ordered AlP$_{0.25}$As$_{0.75}$ (Pmm2)
functional: r2SCAN+D3(BJ)
remark: doubtful: it includes the strain energy of another functional's geometry
E$_{form}$: -0.63 eV atom⁻¹

InBNSb (P3m1)
functional: PBE+D4
V/N: 17.4 Å^3/atom

ordered InTe$_{0.5}$Se$_{0.5}$ (R3m)
functional: PET-OMat-S+D3(BJ) (machine-learned potential)
lowest ω$_{opt}$(Γ) (< 0 if imaginary): 36.16 cm-1

Sb$_{2}$Se$_{3}$, nanosheet
functional: PBE
VBM depth below vacuum: 5.48 eV

Sc2TaBiO8 (I-4), on the lattice of Sc2TaNbO8
functional: PBE0
calculated band gap: 3.91 eV

BiSbS$_{3}$, nanosheet
functional: PBEsol
lowest ω$_{opt}$(Γ) (< 0 if imaginary): 48.39 cm-1

2H-AlP, with the lattice vectors of GaP
functional: PBE+D3(BJ)
calculated band gap: 2.06 eV
lab value: unstrained AlP (F-43m): band gap = 2.5 eV (0 K)

H$_{2}$NbBiO$_{6}$ (R$\bar{3}$)
functional: SevenNet-l3i5 (machine-learned potential)
V/N: 10.0 Å^3/atom

NbV$_{3}$O$_{8}$ (P2/m)
functional: MACE-MPA-0 (machine-learned potential)
Hill shear modulus: 72.69 GPa
VRH Young's modulus: 189.9 GPa

Zr$_{2}$TaMoC$_{4}$ (C2/m), +3% equibiaxial strain in (100)
functional: r²SCAN
near-Fermi-level density of states (DOS, window half-width ≈ 0.2 eV): 0.378 states/eV per atom
E$_{strain}$: 35.73 meV atom⁻¹
⟨σ$_{∥}$⟩ (tension positive): 15.53 GPa

W$_{2}$MoReTe$_{8}$ (Pm), +0.8% equibiaxial strain in (001)
functional: PBE+D3(BJ)
unit-cell parameter a: 6.332 Å
cell parameter along the b axis: 3.478 Å
c-axis length: 13.49 Å
density: 9.370 g cm⁻³
average distance from each atom to its closest neighbor: 2.721 Å
shortest W–neighbor distance in the first coordination shell: 2.675 Å

CoNiSi$_{4}$ (P4/mmm)
functional: SevenNet-0 (machine-learned potential)
V/N: 13.1 Å^3/atom

4H-SiC (P63mc), started as P63mc
functional: PET-OMAD-S (machine-learned potential)
structural energy difference relative to the R3m form: 0.43 meV atom⁻¹

Ti2CS2 (I4/mmm), -1% biaxial strain in the (001) plane
functional: LDA
remark: doubtful
near-Fermi-level density of states (DOS, window half-width ≈ 0.2 eV): 0.265 states/eV per atom

Pb$_{2}$BiVO$_{6}$ (Pmm2)
functional: PBEsol
remark: doubtful
conduction-band effective mass: 1.94 mₑ

MnFeNi$_{6}$ (P4/mmm)
functional: PBE
net magnetic moment μ: 1.24 Bohr magnetons per atom

HfGeO$_{4}$ (C2/m)
functional: SevenNet-0 (machine-learned potential)
Hill shear modulus: 40.74 GPa
VRH Young's modulus: 111.6 GPa
Poisson's ratio ν$_{H}$ in the Hill approximation: 0.369
aggregate compressional wave velocity V$_{P}$: 5.438 km s⁻¹
polycrystalline shear wave velocity: 2.474 km s⁻¹
Debye temperature from elastic constants: 352.2 K

SnReS$_{2}$Se$_{2}$ (P3m1), +1% equibiaxial strain in (0001)
functional: r²SCAN
near-Fermi-level density of states (DOS, window half-width ≈ 0.2 eV): 0.353 states/eV per atom

Ga$_{3}$PSb$_{2}$ (F222)
functional: LDA
remark: doubtful: the gap is so narrow that the bands may be crossed or inverted
calculated band gap: 0.11 eV

ordered AlSb$_{0.75}$P$_{0.25}$ (P$\bar{4}$3m), +3% strain along [111], no Poisson relaxation
functional: GLLB-SC
directional harmonic mean hole mass ⟨1/m$_{h}$*⟩⁻¹: 0.236 mₑ

PdPt (P-3m1)
functional: PBE
basal-plane ρλ: 3.946 10⁻¹⁶ Ω m²
bulk resistivity × MFP, c direction: 6.080 10⁻¹⁶ Ω m²

TiNiSi$_{4}$ (R$\bar{3}$m)
functional: MACE-MPA-0 (machine-learned potential)
Hill shear modulus: 64.16 GPa
VRH Young's modulus: 160.9 GPa
stiffness matrix element C11: 167.5 GPa
stiffness matrix element C12: 74.20 GPa
stiffness matrix element C13: 60.24 GPa
stiffness matrix element C33: 270.3 GPa

Co$_{4}$B$_{3}$ (C2/c)
functional: PBEsol
net magnetic moment μ: 0.13 Bohr magnetons per atom

ScZnInO$_{4}$ (R3m)
functional: mBJ
conduction-band effective mass: 0.40 mₑ

WNbO$_{4}$ (Cmmm), at 10 GPa
functional: r²SCAN
near-Fermi-level density of states (DOS, window half-width ≈ 0.2 eV): 0.450 states/eV per atom

C, sheet, +2% biaxial strain in its plane
functional: r²SCAN
average distance from each atom to its closest neighbor: 1.447 Å
geometric thickness (center to center of the outermost atoms): 0.000 Å
shortest C–neighbor distance in the first coordination shell: 1.447 Å
longest C bond length in the first coordination shell: 1.447 Å

NiZnInBi (P3m1), +0.5% equibiaxial strain in (0001)
functional: PBEsol
unit-cell parameter a: 4.298 Å
c-axis length: 4.997 Å
density: 9.304 g cm⁻³
average distance from each atom to its closest neighbor: 2.563 Å
shortest Bi–neighbor distance in the first coordination shell: 2.705 Å
longest Bi bond length in the first coordination shell: 3.257 Å

PdIr (P$\bar{3}$m1)
functional: PBEsol
V/N: 14.4 Å^3/atom

cubic Rb$_{2}$Se, +2.4% equibiaxial strain in (110)
functional: PBEsol+D3(BJ)
calculated E$_{g}$^dir: 1.875 eV

β-BiI
functional: HSE06@PBE
calculated E$_{g}$^dir: 1.139 eV
lab value: band gap = 0.09 eV (ARPES)

NdOCl (Cmme), uniaxial strain ε = -1% along [100]
functional: PBE
net magnetic moment μ: 0.00 Bohr magnetons per atom

Co$_{2}$HfGa$_{2}$ (I4/mmm)
functional: MACE-MPA-0 (machine-learned potential)
E$_{form}$: -0.27 eV atom⁻¹